{"formula": "Li4Zr2Se3S3", "sg": "Cm", "xc": "DFT (PBEsol)", "remark": "without LO-TO splitting", "highest phonon wavenumber at q = 0 (without LO–TO splitting) [cm^-1]": 444}
{"formula": "BiOF", "sg": "P6_3mc, no. 186", "xc": "DD-PBE0", "calculated energy gap [eV]": 4.27, "experiment": "BiOF (P4/nmm): band gap 3.4 eV"}
{"formula": "KAgZn3O4", "sg": "Cm, no. 8", "xc": "evGW0@r²SCAN", "calculated energy gap [eV]": 1.75}
{"formula": "t-HfO2", "xc": "WC", "calculated energy gap [eV]": 4.60, "experiment": "HfO2 (monoclinic, P21/c): band gap 5.54 eV (single crystal, optical measurement quoted from earlier work)"}
{"formula": "W3NbC2Si2", "sg": "P3m1, no. 156", "xc": "r2SCAN meta-GGA", "mean density of states in a window of roughly ±0.2 eV centred on EF [states/eV per atom]": 0.400}
{"formula": "SrPt2GeAl", "sg": "I-4m2, no. 119", "xc": "rev-vdW-DF2", "formation energy from the elements [eV/atom]": -0.87}
{"formula": "YZrAs", "sg": "I4/mmm, no. 139", "xc": "HSE06 hybrid DFT", "mean density of states in a window of roughly ±0.4 eV centred on EF [states/eV per atom]": 0.706}
{"formula": "orthorhombic BaSi2", "sg": "Pnma", "xc": "CAM-B3LYP", "calculated lowest direct bandgap [eV]": 4.216, "experiment": "BaSi2 (Pnma): smallest direct gap 1.39 eV (film, 500 nm, 295 K, direct absorption edge from photocurrent spectrum)"}
{"formula": "In5Ga2P5As2", "sg": "R3m", "xc": "r2SCAN meta-GGA", "calculated lowest direct bandgap [eV]": 0.526}
{"formula": "MgSiO3", "sg": "P2_1/m, no. 11", "xc": "SevenNet-0+D3(BJ) (machine-learned potential)", "bulk modulus K [GPa]": 67, "experiment": "MgSiO3 (perovskite): bulk modulus 253 GPa (single-crystal and polycrystalline samples, Brillouin scattering)"}
{"formula": "CaGa2O4", "sg": "P2_1/m, no. 11", "xc": "MACE-MPA-0 (machine-learned potential)", "formation energy from the elements [eV/atom]": -2.34}
{"formula": "Li2PbGeS4", "sg": "I-42m", "case": "+2.4% uniaxial strain along [001], other dimensions held", "xc": "r2SCAN meta-GGA", "calculated lowest direct bandgap [eV]": 2.649}
{"formula": "NaAg3HfS4", "sg": "P-43m, no. 215", "case": "[001], [110] shear strain component = +2.25%", "xc": "HSE12s", "calculated lowest direct bandgap [eV]": 3.051}
{"formula": "Na2Pt", "sg": "Fm-3m", "xc": "HSE06 hybrid DFT", "calculated lowest direct bandgap [eV]": 1.268}
{"formula": "ordered CaCuSi0.5Ge0.5", "sg": "P-6m2, no. 187", "xc": "PET-OMAD-S (machine-learned potential)", "remark": "without LO-TO splitting", "highest phonon wavenumber at q = 0 (without LO–TO splitting) [cm^-1]": 311}
{"formula": "ScInS3", "sg": "R3c", "xc": "HSE06 hybrid DFT", "calculated energy gap [eV]": 2.71}
{"formula": "Ta2CoRu5", "sg": "I4/mmm, no. 139", "xc": "DFT (PBEsol)", "mean density of states in a window of roughly ±0.4 eV centred on EF [states/eV per atom]": 1.089}
{"formula": "W2N", "sg": "P6_3/mmc, no. 194", "case": "+0.8% biaxial strain parallel to (0001)", "xc": "HSE06 hybrid DFT", "remark": "without LO-TO splitting", "highest phonon wavenumber at q = 0 (without LO–TO splitting) [cm^-1]": 594}
{"formula": "Sr3Ti2SnO9", "sg": "P-3m1, no. 164", "xc": "DFT (PBEsol)", "lowest zone-center optical phonon frequency (negative if imaginary) [cm^-1]": -30.55, "average high-frequency dielectric constant": 5.342, "isotropically averaged refractive index n(λ → ∞)": 2.311, "optical anisotropy Δn (ne − no)": -0.025}
{"formula": "ordered Mg0.2Zn0.8Se0.6Te0.4", "sg": "R3m, no. 160", "case": "+2% biaxial strain parallel to (0001)", "xc": "HSE06 hybrid DFT", "strain along the (0001) plane normal [%]": -1.196}
{"formula": "HfWCu4", "sg": "F-43m, no. 216", "xc": "DFT (PBEsol)", "atomic volume [Å3/atom]": 13.4}
{"formula": "half-Heusler LiInGe", "xc": "DFT (PBEsol)", "atomic volume [Å3/atom]": 20.7}
{"formula": "TaCoSn", "sg": "F-43m, no. 216", "case": "at the lattice parameters of VCoSn", "xc": "rSCAN", "total magnetic moment per atom [Bohr magnetons per atom]": 0.00}
{"formula": "CoAl4", "sg": "I4/mmm, no. 139", "xc": "HSE06 hybrid DFT", "mean density of states in a window of roughly ±0.2 eV centred on EF [states/eV per atom]": 0.306}